Computed values

formula, space group, case, method, result, lab value
Ge₆SSe₃Te₂, No. 25, -, HSE06, calculated smallest valence-to-conduction band gap at the same k-point 0.359 eV; directionally averaged hole effective mass (harmonic mean) 0.119 m_0, -
CsCl₃, No. 166, -, PBEsol, calculated smallest valence-to-conduction band gap at the same k-point 2.904 eV, -
Pb2CdS3, Immm, -, DD-RSH-CAM, calculated smallest valence-to-conduction band gap at the same k-point 1.767 eV, -
Cs₂PbCl₂Br₂, No. 139, -, PBEsol, calculated smallest valence-to-conduction band gap at the same k-point 2.355 eV, -
RbKAuAs, No. 11, -, HSE06, calculated smallest valence-to-conduction band gap at the same k-point 1.548 eV; G_Hill 8.89 GPa; E_Hill 23.19 GPa; polycrystalline Poisson's ratio ν (Hill average) 0.305; longitudinal sound velocity vl (polycrystalline) 2.477 km s⁻¹; transverse elastic wave velocity in the polycrystal 1.313 km s⁻¹, -
Föppl-structure lithium peroxide, -, -, LDA, calculated smallest valence-to-conduction band gap at the same k-point 2.209 eV, "optical gap = 3.0 eV (powder, 295 K, UV/Vis diffuse reflectance)"
Sr₃Sc₂O₅S, No. 123, +2.25% biaxial strain in the (001) plane, AM05, calculated smallest valence-to-conduction band gap at the same k-point 3.332 eV, -
AlGe₂Sb, No. 122, +1.6% biaxial strain in the (001) plane, HISS, calculated smallest valence-to-conduction band gap at the same k-point 0.936 eV; E_strain 4.631 meV/atom; mean biaxial stress (tension positive) 1.746 GPa, -
ZnAl₄As₄S, No. 160, +0.8% biaxial strain in the (0001) plane, HSE06, calculated smallest valence-to-conduction band gap at the same k-point 2.296 eV, -
Be₃N₂ (beryllium nitride), No. 194, +1.2% biaxial strain in the (0001) plane, LDA, calculated smallest valence-to-conduction band gap at the same k-point 5.585 eV, "Be3N2 (Ia-3): band gap = 3.8 eV (film, ellipsometry)"
Ag4Zn2Si2Se3S5, P1, "+4.5% uniaxial strain along [100], other dimensions held", GW (G0W0@r2SCAN), calculated smallest valence-to-conduction band gap at the same k-point 2.424 eV, -
BaMgSe2, R3m, -, HSE12s, calculated smallest valence-to-conduction band gap at the same k-point 2.763 eV, -
Tl2HgSiSe4, I-42m, +1.5% biaxial strain in the (100) plane, MN12-SX, calculated smallest valence-to-conduction band gap at the same k-point 1.900 eV, -
famatinite-type In₃GaAs₄, -, -, r2SCAN, calculated smallest valence-to-conduction band gap at the same k-point 0.228 eV, "In3GaAs4 (alloy, F-43m): band gap = 0.57 eV (13 K, photoluminescence)"
CaBiSe3, C2/m, -, HSE06, calculated smallest valence-to-conduction band gap at the same k-point 1.781 eV, -
Sr2HgO2Br2, C2/m, -, HSE06, calculated smallest valence-to-conduction band gap at the same k-point 4.949 eV, -
Li₃NbO₄ (lithium orthoniobate), No. 44, -, HSE06, calculated smallest valence-to-conduction band gap at the same k-point 4.752 eV, -
Sr₄Zr₃PbO₁₂, No. 229, -, r2SCAN+rVV10, calculated smallest valence-to-conduction band gap at the same k-point 3.390 eV, -
AuAlSe₂, No. 84, -, r2SCAN, calculated smallest valence-to-conduction band gap at the same k-point 3.494 eV, -
AlBAs₂, No. 115, -1.6% uniaxial strain along [001], TPSSh, calculated smallest valence-to-conduction band gap at the same k-point 1.274 eV, -
InGa3Te2S2, P3m1, at 3 GPa, HSE06+D3(BJ), calculated smallest valence-to-conduction band gap at the same k-point 0.708 eV, -
CuAgGa₂S₂Se₂, No. 1, -, PBEsol, calculated smallest valence-to-conduction band gap at the same k-point 0.434 eV, -
BeO, P42/mnm, -1% biaxial strain in the (110) plane, r2SCAN+rVV10, calculated smallest valence-to-conduction band gap at the same k-point 8.195 eV, "unstrained BeO (wurtzite, P63mc): band gap = 10.6 eV"
MgCdSTe, No. 156, -, WC, calculated smallest valence-to-conduction band gap at the same k-point 0.546 eV, -
In₃GaS₃Se₃, No. 146, "-3% biaxial strain in the (0001) plane, other dimensions held", HSE06, calculated smallest valence-to-conduction band gap at the same k-point 0.718 eV; E_strain 27.01 meV/atom; mean biaxial stress (tension positive) -6.756 GPa, -
Ca₃BPO₃, No. 194, -, RS-DDH, calculated smallest valence-to-conduction band gap at the same k-point 3.805 eV, -
BaWO₄ (barium tungstate), No. 141, -, Hartree-Fock, calculated smallest valence-to-conduction band gap at the same k-point 14.10 eV, -
CuTlGeS4, I-4, on the lattice of CuInGeS4, TASK, calculated smallest valence-to-conduction band gap at the same k-point 1.145 eV, -
SrAl₂Se₄, No. 97, -, HSE06, calculated smallest valence-to-conduction band gap at the same k-point 4.081 eV, -
LiInSe₂ (lithium indium diselenide), No. 166, -, BLYP, calculated smallest valence-to-conduction band gap at the same k-point 1.111 eV, "LiInSe2 (Pna21): band gap = 2.83 eV (300 K, UV-vis-NIR transmission)"
La₂In₂TeSe₃, No. 6, -, TPSSh, calculated smallest valence-to-conduction band gap at the same k-point 0.887 eV, -
MgCd₂Se₃, No. 164, -, revM11, calculated smallest valence-to-conduction band gap at the same k-point 5.967 eV, -